Simulation summary

Formula & Symmetry & Case & measured & Method & Result \\
\hline
TiCuGe & Pnma & - & - & PBE & mass density 6.93 g cm⁻³; ΔE vs. competing phases 22 meV per atom; cohesive energy per atom 4.61 eV/atom; D(E$_F$) 0.68 per eV per atom \\
PbBiO2Br & Cmcm & - & - & r2SCAN+rVV10 & mass density 8.62 g cm⁻³; ΔE vs. competing phases -73 meV per atom; cohesive energy per atom 3.95 eV/atom \\
BeB2C2 & P-4m2 & - & - & PBE & magnetization M 0.00 Bohr magnetons per atom \\
Hf2TeBr6 & P-1 & no spin & - & r2SCAN+rVV10 & mass density 5.57 g cm⁻³; cohesive energy per atom 4.19 eV/atom \\
monoclinic TlCo$_2$AlO$_6$ & C2/m & - & - & r2SCAN+rVV10 & mass density 6.72 g cm⁻³; ΔE vs. competing phases 56 meV per atom; cohesive energy per atom 5.01 eV/atom \\
hexagonal Ba$_2$CaF$_6$ & P$\bar{6}$2m & - & - & r²SCAN & mass density 5.07 g cm⁻³; ΔE vs. competing phases 60 meV per atom; cohesive energy per atom 5.41 eV/atom \\
HgFe2TaO6 & P-1 & - & - & r2SCAN+U & formation energy -1.95 eV/atom \\
Zr2CS & R3m & - & Zr2CS (P63/mmc): density 6.2 g/cm³ & r²SCAN & mass density 6.07 g cm⁻³; ΔE vs. competing phases 23 meV per atom; cohesive energy per atom 7.02 eV/atom; D(E$_F$) 0.08 per eV per atom \\
delafossite CuTaN$_2$ & R$\bar{3}$m & - & - & r²SCAN & formation energy -0.70 eV/atom \\
orthorhombic Cs$_2$NaAcI$_6$ & Pmc2$_1$ & - & - & r2SCAN+rVV10 & formation energy -1.71 eV/atom \\
cubic Li$_2$MnTl & Fm$\bar{3}$m & - & - & r²SCAN & magnetization M 1.05 Bohr magnetons per atom \\
trigonal K$_2$Ni$_2$F$_9$ & P3m1 & - & - & r2SCAN+U & formation energy -2.13 eV/atom \\
rhombohedral Gd$_2$NBr$_2$ & R$\bar{3}$m & - & - & r2SCAN+rVV10 & magnetization M 2.93 Bohr magnetons per atom \\
cubic TiCo$_2$Zn & Fm$\bar{3}$m & - & - & r²SCAN & calculated VBM–CBM gap 0.00 eV \\
triclinic Na$_2$Mn(SO$_4$)F$_2$ & P$\bar{1}$ & - & - & r²SCAN & mass density 3.09 g cm⁻³; ΔE vs. competing phases 8 meV per atom; cohesive energy per atom 4.38 eV/atom \\
tetragonal Ta$_3$Ir$_{13}$ & P4/mmm & - & - & PBE & magnetization M 0.00 Bohr magnetons per atom \\
Mg3OCl4 & Ima2 & - & - & PBE & magnetization M 0.00 Bohr magnetons per atom \\
monoclinic Ni$_2$PtP$_6$ & P2$_1$/c & - & - & r²SCAN & magnetization M 0.00 Bohr magnetons per atom \\
hexagonal Ru$_2$B$_3$ & P6$_3$/mmc & - & - & PBE & formation energy -0.33 eV/atom \\
tetragonal Pt$_6$Sb & P4/mmm & - & - & r²SCAN & formation energy -0.14 eV/atom \\
hexagonal MnCu$_4$In & P6$_3$mc & - & ordered moment 4.5 μB (for Mn, at 22 K, by neutron diffraction) & r²SCAN & maximum magnetic moment on an individual atom 4.20 Bohr magnetons; saturation magnetisation μ_0M_s 0.60 T; Fermi-level spin polarization magnitude 34 %; energy change from FM to the most stable non-FM ordering 50 meV per magnetic atom \\
tetragonal BaAuSn$_2$Ge & I4mm & - & - & PBE & mass density 7.88 g cm⁻³; ΔE vs. competing phases 6 meV per atom; cohesive energy per atom 3.50 eV/atom; D(E$_F$) 0.25 per eV per atom \\
rhombohedral CsNa$_2$BP$_2$ & R$\bar{3}$m & - & - & r2SCAN+rVV10 & magnetization M 0.00 Bohr magnetons per atom \\
triclinic CsSnS$_3$ & P$\bar{1}$ & - & - & r2SCAN+rVV10 & formation energy -0.88 eV/atom \\